orthorhombic HfPN₃ in Amm2, Si_P, 1/6 substitution; WC (remark: doubtful); total spin moment m_s of the cell 0.197 μB; largest single-site spin moment (m_max) 0.017 μB
zinc-blende carborundum, B_Si, 1/27 substitution; DFT-PBE; energy of substitution 2.43 eV
rhombohedral Zr₂CN(112̄0) surface in R3̄m, 4.9-Å-thick slab; MACE-MPA-0 (machine-learned potential); γ_surf 3.02 J m-2
trigonal Ru₃Al₂Si in P3̄m1; PET-OMAD-S (machine-learned potential); polycrystalline transverse sound velocity 3.639 km s⁻¹; Θ_D (elastic) 517.1 K
Sb4S3Te3 in P-1, neutral Sb vacancy (6-fold site), 30-atom cell, from the pure elements; DFT (LDA) (remark: doubtful: it includes the strain energy of another functional's geometry); defect formation energy 1.04 eV
tr3-calcium disilicide(101̄1) surface, 9.7-Å-thick slab; DFT (r2SCAN); DOS within ~0.2 eV of E_F 0.521 states/eV per atom
InGaAlP3 in P3m1, (11-20) surface, 7.9 Å film; WC; VBM depth below vacuum 5.43 eV
LaCo2As2 in I4/mmm; PET-OMat-S (machine-learned potential); cell volume per atom 17.4 Å³/atom [observed: volume 17.21 Å³/atom (298 K, diffraction)]
ScSi2TaO8 in I-4m2, neutral Ta vacancy, 48-atom cell; DFT-PBE (remark: doubtful); total spin moment m_s of the cell 4.999 μB
wurtzite cadmium(II) telluride(101̄0) surface in P6₃mc, 7.9-Å-thick slab; DFT (r2SCAN); γ_surf 0.23 J m-2
hexagonal close-packed elemental ruthenium(0001) surface, 8.5-Å-thick slab; DFT-PBE; WF 5.01 eV [observed: work function 5.52 eV (single crystal, (0001) face, photoemission)]
tetragonal ZrSiS (zirconium silicon sulfide) in P4/nmm, (100)-oriented surface, 8.8-Å-thick slab; DFT-PBE; WF 4.48 eV
PtSe₂ (platinum(IV) selenide), neutral V_Se in a sheet, 36-atom supercell, Pt-rich conditions; DFT-PBEsol; defect formation energy 1.52 eV
rhombohedral NaInS₂(112̄0) surface in R3̄m, 5.7-Å-thick slab; DFT-PBE; VBM depth below vacuum 4.88 eV
monoclinic Hf₂TiS₆ in C2/m, 2D form, 2 layers thick; DFT (LDA); conduction band minimum below the vacuum level 5.88 eV
trigonal CdZnO₂ in P3m1, In_Cd, 1/9 substitution; DFT-PBE; energy of substitution -1.09 eV
CoO (cobaltous oxide), thin (001)-oriented layer, approximately 12 Å thick, with Mn on the outermost Co sites; rVV10+U; DOS within ~0.2 eV of E_F 0.577 states/eV per atom; spin polarization near the Fermi level -81.25 %; largest single-site spin moment (m_max) 4.506 μB
alpha-copper indium selenide(110) surface, 6.1-Å-thick slab; DFT (LDA); conduction band minimum below the vacuum level 4.76 eV [observed: CuInSe2 (chalcopyrite, I-42d): electron affinity 4.58 eV (300 K)]
TaWS2Se2 in P3m1, neutral S interstitial, 24-atom cell, from the pure elements; rVV10; defect formation energy 1.61 eV
monoclinic CoFe(010) surface in P2₁/m, 16.0-Å-thick slab; DFT-PBEsol (remark: doubtful: it includes the strain energy of another functional's geometry); γ_surf 2.91 J m-2
Ca6SnGeO2 in Fm-3m; SevenNet-0 (machine-learned potential); incompressibility 55 GPa
cubic BaTaO₃ in Pm3̄m, Ca_Ba, 1/8 substitution; DFT-PBE (remark: doubtful); DOS within ~0.4 eV of E_F 0.265 states/eV per atom
YAs (yttrium monoarsenide), thin (001)-oriented layer, approximately 12 Å thick, with La on the outermost Y sites; DFT (r2SCAN); WF 3.24 eV
cubic Co₂FeAl in Fm3̄m; DFT-PBEsol (remark: doubtful: the average over energy may be far from the value at the Fermi level itself, and can even change the other way); spin polarization near the Fermi level -4.12 %
monoclinic GaAl₂N₃ in Cm; MACE-MPA-0 (machine-learned potential); cell volume per atom 11.0 Å³/atom
YNbO4 in P2/c, (001) surface, 8.0 Å film; SevenNet-l3i5 (machine-learned potential); γ_surf 0.78 J m-2
trigonal Ag₃Zn₇ in P3m1; DFT-PBE; DOS within ~0.4 eV of E_F 0.249 states/eV per atom
YSc4N5 in Immm, (010) surface, 9.2 Å film; revTPSS; conduction band minimum below the vacuum level 3.23 eV
trigonal MgZnO₂ in P3m1, Cu_Zn (site 1 of 2), 1/8 substitution; DFT-PBE (remark: doubtful: it includes the strain energy of another functional's geometry); energy of substitution 2.76 eV
Al in Fm-3m, (111) surface, 13.8 Å film; PET-OMAD-S (machine-learned potential); γ_surf 0.95 J m-2 [observed: Al (Fm-3m): mean surface energy 1.14 J/m² (in ultra high vacuum or helium)]
W2GeSi3 in Amm2; DFT-PBE; E_f -0.21 eV/atom
FeI2 in P-3m1, sheet, 3 layers; rev-vdW-DF2; mean nearest-neighbor separation 2.803 Å; vertical distance between the top and bottom atoms 16.68 Å; average interlayer distance d 6.718 Å